DFT results

Formula	Space group	Case	Method	Remark	Result	lab value
strontium calcium lead telluride (Sr2CaPbTe4)	P2/m	+1.5% [001] uniaxial strain	r²SCAN	-	lattice constant a 8.025 Å; cell length b 4.645 Å; cell parameter along the c axis 8.209 Å; ρ 5.371 g/cc; average distance from each atom to its closest neighbor 3.274 Å; minimum first-shell coordination distance d_min of Pb 3.278 Å	-
3R-MoTe2	R3m	at 1.5 GPa	r2SCAN+rVV10	-	lattice constant a 3.529 Å; cell parameter along the c axis 20.81 Å; ρ 7.794 g/cc; average distance from each atom to its closest neighbor 2.716 Å; minimum first-shell coordination distance d_min of Te 2.715 Å; maximum first-shell Te–neighbour separation r_max 2.717 Å	MoTe2 (hexagonal, P63/mmc) at ambient pressure: density = 7.7 g/cm³ (298 K)
1T-PdSe2	P-3m1	at 20 GPa	GGA-PBEsol	-	lattice constant a 3.606 Å; cell parameter along the c axis 4.348 Å; ρ 8.964 g/cc; average distance from each atom to its closest neighbor 2.441 Å; minimum first-shell coordination distance d_min of Pd 2.441 Å; maximum first-shell Pd–neighbour separation r_max 2.441 Å	PdSe2 (distorted pyrite-type orthorhombic, Pbca) at ambient pressure: density = 6.77 g/cm³
Rb4HCl3	Cmmm	-	r²SCAN	-	lattice constant a 9.214 Å; cell length b 13.01 Å; cell parameter along the c axis 4.601 Å; ρ 2.704 g/cc; average distance from each atom to its closest neighbor 3.213 Å; minimum first-shell coordination distance d_min of H 3.167 Å	-
scandium indium nitride (ScInN2)	R3m	-	r²SCAN	-	lattice constant a 3.506 Å; cell parameter along the c axis 16.98 Å; ρ 5.173 g/cc; average distance from each atom to its closest neighbor 2.117 Å; minimum first-shell coordination distance d_min of Sc 2.093 Å; maximum first-shell Sc–neighbour separation r_max 2.119 Å	-
strontium tin phosphide (SrSnP)	P21/m	-	GGA-PBEsol	-	lattice constant a 4.150 Å; cell length b 4.122 Å; cell parameter along the c axis 9.748 Å; ρ 4.837 g/cc; average distance from each atom to its closest neighbor 2.792 Å; average distance d_avg from P to the 2 nearest atoms 2.320 Å	-
hafnium titanium indium boride (HfTi2InB)	P4/mmm	-	r²SCAN	-	lattice constant a 4.353 Å; cell parameter along the c axis 4.536 Å; ρ 7.724 g/cc; average distance from each atom to its closest neighbor 2.375 Å	-
PtPdSi4	P4/mmm	-	r²SCAN	-	lattice constant a 4.066 Å; cell parameter along the c axis 5.799 Å; ρ 7.167 g/cc; average distance from each atom to its closest neighbor 2.494 Å; minimum first-shell coordination distance d_min of Si 2.493 Å; maximum first-shell Si–neighbour separation r_max 2.914 Å	-
BaGeAs2O8	C2/m	(001) in-plane biaxial strain of +0.5%	HSE06	-	lattice constant a 8.224 Å; cell length b 5.343 Å; cell parameter along the c axis 7.819 Å; ρ 4.728 g/cc; strain component in the direction normal to (001) -0.251 %	-
hexagonal GaN	-	-	r²SCAN	-	lattice constant a 3.189 Å; cell parameter along the c axis 5.194 Å; ρ 6.080 g/cc; average distance from each atom to its closest neighbor 1.949 Å; smallest separation between any gallium atom and another atom 1.949 Å	a = 3.189, c = 5.182 Å (hexagonal, 300 K), density = 6.108 g/cm³ (hexagonal)
strontium titanium tin oxide (Sr4TiSnO8)	C2/m	-	GGA-PBEsol	-	lattice constant a 12.47 Å; cell length b 5.592 Å; cell parameter along the c axis 5.638 Å; ρ 5.449 g/cc; average distance from each atom to its closest neighbor 2.105 Å; cell angle beta (conventional cell) 90.02 degrees	-
TaPd intermetallic	P4/nmm	-	r²SCAN	-	lattice constant a 3.287 Å; cell parameter along the c axis 6.068 Å; ρ 14.56 g/cc; average distance from each atom to its closest neighbor 2.694 Å; average distance d_avg from Ta to the 14 nearest atoms 2.975 Å	-
In3AlSb2As2	R3m	(0001) in-plane biaxial strain of -2.4%	r²SCAN	-	lattice constant a 4.295 Å; cell parameter along the c axis 43.89 Å; ρ 5.433 g/cc; average distance from each atom to its closest neighbor 2.623 Å; minimum first-shell coordination distance d_min of Sb 2.738 Å; maximum first-shell Sb–neighbour separation r_max 2.817 Å	-
BaSr3Zn2 intermetallic	P4mm	+1% [001] uniaxial strain	r²SCAN	-	lattice constant a 3.990 Å; cell parameter along the c axis 14.75 Å; ρ 3.755 g/cc; average distance from each atom to its closest neighbor 3.388 Å; minimum first-shell coordination distance d_min of Sr 3.352 Å; maximum first-shell Sr–neighbour separation r_max 4.465 Å	-
Y4AsSb3	Cmmm	-	r²SCAN	-	lattice constant a 8.666 Å; cell length b 12.23 Å; cell parameter along the c axis 4.314 Å; ρ 5.778 g/cc; average distance from each atom to its closest neighbor 3.023 Å; average distance d_avg from Sb to the 6 nearest atoms 3.082 Å	-
BaCaAu2Ag2	P-3m1	at 2 GPa	r²SCAN	-	lattice constant a 4.751 Å; cell parameter along the c axis 7.605 Å; ρ 8.792 g/cc; average distance from each atom to its closest neighbor 2.939 Å; minimum first-shell coordination distance d_min of Ba 3.522 Å; maximum first-shell Ba–neighbour separation r_max 3.802 Å	-
CaBePH	P3m1	-	r²SCAN	-	lattice constant a 3.766 Å; cell parameter along the c axis 4.410 Å; ρ 2.485 g/cc; average distance from each atom to its closest neighbor 1.846 Å	-
Mg2VO3	Immm	-	r²SCAN	-	lattice constant a 2.959 Å; cell length b 4.251 Å; cell parameter along the c axis 9.061 Å; ρ 4.299 g/cc; average distance from each atom to its closest neighbor 2.089 Å	-
MgVPO2F8	Cm	-	r2SCAN+D3(BJ)	doubtful: two programs disagree under rVV10	lattice constant a 8.400 Å; cell parameter along the c axis 7.650 Å	-
Ba2HFBr2	P-4m2	-	r²SCAN	-	lattice constant a 4.540 Å; cell parameter along the c axis 7.404 Å; ρ 4.946 g/cc; average distance from each atom to its closest neighbor 2.919 Å	-
hafnium silicide (Hf3Si2)	P4/mbm	(001) in-plane biaxial strain of +1%	r²SCAN	-	lattice constant a 7.069 Å; cell parameter along the c axis 3.621 Å; ρ 10.86 g/cc; average distance from each atom to its closest neighbor 2.637 Å; minimum first-shell coordination distance d_min of Si 2.474 Å; maximum first-shell Si–neighbour separation r_max 2.800 Å	unstrained Hf3Si2 (P4/mbm): a = 6.982 Å (powder, Debye-Scherrer X-ray diffraction); unstrained Hf3Si2 (U3Si2 type, P4/mbm): density = 10.92 g/cm³
indium aluminum antimonide (InAl3Sb4)	P-43m	under an applied pressure of 1 GPa	r²SCAN	-	lattice constant a 6.234 Å; ρ 4.679 g/cc; average distance from each atom to its closest neighbor 2.686 Å; minimum first-shell coordination distance d_min of In 2.789 Å; maximum first-shell In–neighbour separation r_max 2.789 Å; ΔV/V -1.800 %	-
AlInGa2As3Sb	Amm2	(001) in-plane biaxial strain of +4.5%	r²SCAN	-	lattice constant a 4.345 Å; cell length b 8.743 Å; cell parameter along the c axis 11.32 Å; ρ 4.848 g/cc; average distance from each atom to its closest neighbor 2.573 Å; minimum first-shell coordination distance d_min of In 2.635 Å	-
V2Fe intermetallic	P-3m1	under an applied pressure of 2.5 GPa	r²SCAN	-	lattice constant a 4.059 Å; cell parameter along the c axis 4.959 Å; ρ 7.403 g/cc; average distance from each atom to its closest neighbor 2.459 Å; minimum first-shell coordination distance d_min of Fe 2.450 Å; maximum first-shell Fe–neighbour separation r_max 2.509 Å	-
Mg2Cd3S4Se	Imm2	(001) in-plane biaxial strain of -0.75%	r²SCAN	-	lattice constant a 4.107 Å; cell length b 4.114 Å; cell parameter along the c axis 29.39 Å; ρ 3.966 g/cc; average distance from each atom to its closest neighbor 2.501 Å; minimum first-shell coordination distance d_min of Se 2.552 Å	-
NiCu2	P-3m1	-	r²SCAN	-	lattice constant a 2.494 Å; cell parameter along the c axis 6.138 Å; ρ 9.331 g/cc; average distance from each atom to its closest neighbor 2.488 Å; average distance d_avg from Ni to the 12 nearest atoms 2.491 Å	-
Bi2Sb4O8S	P-1	-	HSE06	-	lattice constant a 6.912 Å; cell length b 7.383 Å; cell parameter along the c axis 7.856 Å; ρ 5.434 g/cc; average distance from each atom to its closest neighbor 2.024 Å	-
quaternary Heusler MnCoNiSn	F-43m	-	r²SCAN	-	lattice constant a 6.038 Å; ρ 8.791 g/cc; average distance from each atom to its closest neighbor 2.614 Å	-
Cs2LaAgI6	P-3m1	-	r²SCAN	-	lattice constant a 8.570 Å; cell parameter along the c axis 7.239 Å; ρ 4.595 g/cc; average distance from each atom to its closest neighbor 3.330 Å	-
ZrCl4	I-42m	at 8 GPa	HSE06+D3	-	lattice constant a 4.858 Å; cell parameter along the c axis 9.746 Å; ρ 3.365 g/cc; average distance from each atom to its closest neighbor 2.288 Å; minimum first-shell coordination distance d_min of Cl 2.288 Å; maximum first-shell Cl–neighbour separation r_max 2.288 Å	ZrCl4 (monoclinic, P2/c) at ambient pressure: density = 2.8 g/cm³
indium aluminum telluride (InAlTe3)	Cc	-	HSE06	-	lattice constant a 7.468 Å; cell length b 13.20 Å; cell parameter along the c axis 7.380 Å; ρ 4.989 g/cc; average distance from each atom to its closest neighbor 2.632 Å; cell angle beta (conventional cell) 106.2 degrees	-
NaLiCuPS4	I-4	(001) in-plane biaxial strain of -0.8%	r²SCAN	-	lattice constant a 5.953 Å; cell parameter along the c axis 8.830 Å; ρ 2.682 g/cc; average distance from each atom to its closest neighbor 2.230 Å; minimum first-shell coordination distance d_min of Li 2.460 Å; maximum first-shell Li–neighbour separation r_max 2.460 Å	-